First-principles data

formula & space group & case & method & remark & result & measured \\
\hline
CsZnInCl6 & P312 & (11-20) slab, 12.9-Å-thick slab & DFT (LDA) & - & CBM depth below vacuum 4.2 eV & - \\
tantalum tetratelluride (TaTe4) & C2/c & Ag-on-Ta substitution (AgTa), 1 of 6 replaced & DFT-PBEsol & - & a 9.232 Å; cell length b 9.180 Å; lattice parameter c 6.996 Å; average nearest-neighbor distance at the 8-coordinate dopant site 3.036 Å; ΔV_atom/V_atom 2.993 % & - \\
AgAl & Fmm2 & Pb-on-Ag substitution (PbAg) (site 2 of 4), 1 of 12 replaced & MS-B86bl & - & average DOS within approximately ±0.4 eV of the Fermi level 0.365 states/eV per atom & - \\
MnAu14Ge & Amm2 & neutral Au monovacancy (VAu) (site 6 of 7), 32-site supercell & DFT (r2SCAN) & - & mean outward relaxation of the nearest neighbours around the defect -0.052 Å; largest host-atom relaxation distance 0.142 Å & - \\
GaAlSe3 & - & neutral Al monovacancy (VAl) in a sheet, 60-site supercell & hybrid DFT (HSE06) & - & calculated widest gap in the density of states around EF 2.106 eV; total spin moment per cell 3 μB; max. atomic spin moment ms 0.489 μB & - \\
rhombohedral barium titanate & - & Mg-on-Ba substitution (MgBa), 1 of 9 replaced & DFT (r2SCAN) & doubtful: the result may have an error that comes from the set-up or the analysis & average nearest-neighbor distance at the 12-coordinate dopant site 2.776 Å & - \\
TaNbO5 & Cm & - & DFT (r2SCAN) & doubtful: it relaxed to a cell whose proportions differ from the given one's by over 8% & atomic volume 17 A^3/atom & - \\
SrCaHgP2 & Cmc21 & neutral Ca antisite on the Sr site (CaSr), 30-site supercell & hybrid DFT (HSE06) & - & calculated widest gap in the density of states around EF 1.163 eV; calculated ε(lowest unoccupied) − ε(highest occupied) 1.163 eV & - \\
NbRh & Pmma & Ni substituting for Rh (site 2 of 2), 1 in 12 & DFT-PBEsol & doubtful: the average over energy may be far from the value at the Fermi level itself, and can even change the other way & average DOS within approximately ±0.4 eV of the Fermi level 0.872 states/eV per atom & - \\
sodium antimony disulfide (NaSbS2) & C2/m & - & DFT-PBEsol & - & atomic volume 22 A^3/atom & NaSbS2 (P-1): volume = 23.95 Å³/atom (diffraction) \\
BaRhCu2 & R-3m & (11-20) slab, 8.5-Å-thick slab & DFT-PBEsol & - & calculated energy gap 0.0 eV & - \\
tungsten trioxide (WO3) & P-421m & In-on-W substitution (InW), 1 of 8 replaced & DFT (r2SCAN) & - & a 7.689 Å; lattice parameter c 3.888 Å; average nearest-neighbor distance at the 6-coordinate dopant site 2.088 Å; ΔV_atom/V_atom 3.012 % & - \\
Hg7BiO8 & P1 & intermediate defect pair & HSE06+D3(BJ) & - & calculated widest gap in the density of states around EF 1.346 eV; calculated ε(lowest unoccupied) − ε(highest occupied) 1.346 eV & - \\
Pt2Cu4Al9 & R3 & neutral Al monovacancy (VAl) (site 5 of 5), 30-site supercell & DFT-PBEsol & - & average DOS within approximately ±0.4 eV of the Fermi level 0.204 states/eV per atom & - \\
PtCu3 & Pm-3m & (111) surface, 10.6 Å film & AM05 & - & average DOS within approximately ±0.2 eV of the Fermi level 0.388 states/eV per atom & - \\
YCu4 & I4/mmm & (001) slab, 6.7-Å-thick slab & DFT-PBEsol & - & surface energy γ 1.3 J/m^2 & - \\